Ba2CoO8P2 [C2/m, #12] / r²SCAN / largest atomic spin magnetic moment: 2.690 Bohr magnetons
HSi [P-3m1, #164], -3% biaxial strain in the (0001) plane, other dimensions held / PET-MAD-S 1.6+D3(BJ) (machine-learned potential) (remark: without LO-TO splitting) / maximum zone-center phonon frequency (no LO-TO splitting): 2209 cm-1
ordered Sn0.4Ge0.3Si0.3 [Imm2, #44], +1.5% uniaxial strain along [001], other dimensions held / r²SCAN / electronic density of states near the Fermi level (within about 0.2 eV): 0.055 states/eV per atom
SSb2Te2 [R3m, #160], at 3 GPa / PBE+D3 / volume per atom: 28 Å^3/atom
ordered Sn0.5Si0.5O2 [C2, #5], +2.4% biaxial strain in the (010) plane, other dimensions held / GGA-PBE / ⟨dNN⟩: 1.772 angstrom / d_min(Si–first shell): 1.635 angstrom / maximum first-shell bond length around silicon: 1.639 angstrom
CuAu-ordered Al0.5Ga0.5As [P-4m2, #115] / LDA / hole effective mass mh* harmonically averaged over directions: 0.153 m_e
CuNiSn [I4/mmm, #139] / GGA-PBE / mass per unit volume: 8.794 g/cm³ / ⟨dNN⟩: 2.563 angstrom / a-axis lattice constant: 3.720 angstrom / lattice constant c: 13.15 angstrom / mean distance d_avg of the 9 nearest atoms from the Ni site: 2.607 angstrom
RuPd3Si8 [C2/m], at 4.5 GPa / GGA-PBEsol / volume per atom: 15 Å^3/atom
Cu3MgS4 [P4mm, #99] / PBE+D3(BJ) / electronic density of states near the Fermi level (within about 0.2 eV): 0.314 states/eV per atom
FeNa4O3 [Cc, #9], spins alternating (001) planes / GGA-PBEsol / largest atomic spin magnetic moment: 3.304 Bohr magnetons / relative energy vs. the run started from ferromagnetic order: -8.82 meV per Fe atom
Ge2Si6W3Zr5 [Pmm2, #25] / LDA (remark: doubtful: it includes the strain energy of another functional's geometry) / formation energy: -0.3 eV atom⁻¹
ordered Zr0.5Hf0.5Si2 [P2/c, #13] / LDA / electronic density of states near the Fermi level (within about 0.4 eV): 0.337 states/eV per atom
SrAl4 [I4/mmm], +0.8% biaxial strain in the (100) plane / r²SCAN / lowest Γ-point phonon frequency excluding acoustic modes (imaginary reported as negative): 68.88 cm-1
KLaO2 [P6_3/mmc, #194] / SevenNet-0 (machine-learned potential) / lowest Γ-point phonon frequency excluding acoustic modes (imaginary reported as negative): 30.28 cm-1
ReSe4W [P-6m2, #187], at 1 GPa / PBE+D3(BJ) / a-axis lattice constant: 3.248 angstrom / lattice constant c: 12.60 angstrom / mass per unit volume: 9.895 g/cm³ / ⟨dNN⟩: 2.528 angstrom / d_min(Re–first shell): 2.525 angstrom / maximum first-shell bond length around rhenium: 2.525 angstrom
ordered NaCl0.5Br0.5 [R-3m, #166] / PBEsol+D3(BJ) / formation energy: -1.9 eV atom⁻¹
InN7Sc6 [R-3m, #166], +2.25% uniaxial strain along [11-20], other dimensions held / GGA-PBE (remark: doubtful: the gap is so narrow that the bands may be inverted) / electron effective mass m*: 0.36 m_e
ordered GeS0.5Te0.5 [Cm, #8] / GGA-PBE (remark: doubtful) / hole effective mass mh* harmonically averaged over directions: 0.318 m_e
K4S4Sn [P-43m, #215], -0.75% biaxial strain in the (001) plane / PBE0@PBE / calculated band gap Eg: 3.6 eV
Co [Fm-3m] / GGA-PBE / C12: 174.6 GPa / C44: 148.2 GPa / largest atomic spin magnetic moment: 1.746 Bohr magnetons / VRH Poisson's ratio: 0.292 / polycrystalline longitudinal elastic wave velocity vl: 6.321 km s⁻¹ / transverse wave speed cT in a polycrystalline solid: 3.429 km s⁻¹; vs measured: C12 160 GPa (298 K), C44 92 GPa (298 K), Poisson's ratio 0.337 (β (fcc), 298 K); Co (P63/mmc): longitudinal speed of sound 5.88 km/s (293 K), transverse speed of sound 3.1 km/s (293 K); Co (cubic close-packed (fcc), nanocrystalline, Fm-3m): ordered moment 1.8 μB (film, 21.6 nm, for Co, 300 K, SQUID magnetometry)
Eu4Hg24Lu [I-43m, #217] / PBE+U / net spin moment: 1.0 μB per atom
Bi2GeSe2Te2, ultrathin sheet / GGA-PBE / in-plane ⟨Y2D⟩: 71.77 N/m
SnO2 (tin(IV) oxide) [R32, #155] / GGA-PBEsol / volume per atom: 26 Å^3/atom; vs measured: SnO2 (P42/mnm): volume 11.91 Å³/atom (diffraction)
FeMnTe2 [P-3m1, #164] / GGA-PBEsol / net spin moment: 1.2 μB per atom
Ge2NiPd [P2_1/m, #11], +3% biaxial strain in the (001) plane, other dimensions held / GGA-PBEsol / ⟨dNN⟩: 2.423 angstrom / d_min(Ni–first shell): 2.360 angstrom / maximum first-shell bond length around nickel: 2.966 angstrom
AlB3N2P2 [P3m1] / PBE+D3(BJ) / electronic density of states near the Fermi level (within about 0.2 eV): 0.163 states/eV per atom
ZrTiO4 [P-4m2] / r²SCAN / calculated band gap Eg: 2.8 eV; vs measured: ZrTiO4 (alloy, Pbcn): band gap 3.65 eV (diffuse reflectance at room temperature)
CdMn2S4Zn [Pm, #6] / HSE06 (remark: not the ground state) / largest atomic spin magnetic moment: 4.497 Bohr magnetons
Cs2Li2O4Si [P-1, #2], -3.6% biaxial strain in the (100) plane / GGA-PBE / maximum first-shell bond length around oxygen: 1.688 angstrom / relative change in the (100) interplanar spacing: 2.467 %
ordered Cd0.8Zn0.2Te [Imm2, #44], -1% biaxial strain in the (001) plane / bond-order (force field) / volume per atom: 32 Å^3/atom
ZrSeTe [R3m] / PBE+D3(BJ) / formation energy: -1.0 eV atom⁻¹
ordered Sc0.5In0.5N [P4/mmm, #123] / LDA / C33: 339.4 GPa / C44: 134.6 GPa